1. PdCuZn2 in Fm-3m: AM05 average volume per atom 13.0 A^3/atom
2. AuAgIn2 in Pm, no. 6: r2SCAN+SOC average DOS within approximately ±0.2 eV of the Fermi level 0.285 states/eV per atom, mean Fermi velocity ⟨vF⟩ 11.11 10⁵ m/s
3. Ta5VN6 in P-6, no. 174: PBEsol+DMFT largest paramagnetic-state d-shell local moment at long times 0.119 μ_B, maximum equal-time d-shell moment 1.691 μ_B, quasiparticle mass renormalisation 1.157
4. Ba2AlSi3 in Imm2: BEEF-vdW calculated band gap 0.00 eV
5. D022 VPt3 in I4/mmm: PBEsol net magnetization 0.12 μ_B/atom [measured: saturation moment per atom 0.025 μB (4.2 K, high-field magnetization to 150 kOe)]
6. AlSn3Cu2 in Fmm2, no. 42, -1.2% uniaxial strain along [010]: PBEsol average DOS within approximately ±0.2 eV of the Fermi level 0.361 states/eV per atom, strain-induced change in total energy 0.864 meV/atom, σ_uniaxial (tensile > 0) -1.142 GPa
7. alpha-NiS in P63/mmc: HSE06 (remark: without LO-TO splitting) highest phonon wavenumber at q = 0 (without LO–TO splitting) 281 cm^-1 [measured: NiS (R3m): highest zone-centre phonon 370 cm⁻¹ (Raman)]
8. MgBi2Te4 in R-3m, no. 166: optB86b-vdW hole effective mass mh* harmonically averaged over directions 0.203 mₑ
9. Mg2TaN3 in C2/c, no. 15: HSE06 average volume per atom 12.2 A^3/atom
10. Ti4Ta3VMn2 in Amm2, no. 38: PBEsol E_f -0.02 eV atom⁻¹
11. Ca2HfTaSb4 in P2/m, no. 10: MACE-MPA-0 (machine-learned potential) VRH shear modulus G 29.87 GPa, E_VRH 75.98 GPa, Hill-averaged Poisson ratio 0.272, longitudinal wave velocity of the polycrystalline aggregate 3.659 km/s, polycrystalline transverse sound velocity 2.049 km/s, elastic Debye temperature θD 226.2 K
12. Sr2ZnAl3 in Cm, no. 8: PET-OMat-S (machine-learned potential) lowest Γ-point phonon frequency excluding acoustic modes (imaginary reported as negative) 82.44 cm^-1
13. BiAsTe in C2/m, no. 12, at 1 GPa: rVV10 average volume per atom 32.2 A^3/atom
14. CaPdAu6 in I4/mmm, no. 139: PET-MAD-S 1.6 (machine-learned potential) average volume per atom 18.2 A^3/atom
15. 2H-indium(III) arsenide, -0.8% uniaxial strain along [0001]: SCAN0 calculated band gap 1.38 eV [measured: InAs (wurtzite, P63mc): band gap 0.44 eV (nanostructure, 300 K, polarized photocurrent spectroscopy)]
16. PbCdSn2Te4 in P2/m, no. 10: BEEF-vdW VRH shear modulus G 18.47 GPa, E_VRH 47.55 GPa, Hill-averaged Poisson ratio 0.287, longitudinal wave velocity of the polycrystalline aggregate 3.064 km/s, polycrystalline transverse sound velocity 1.674 km/s, elastic Debye temperature θD 172.2 K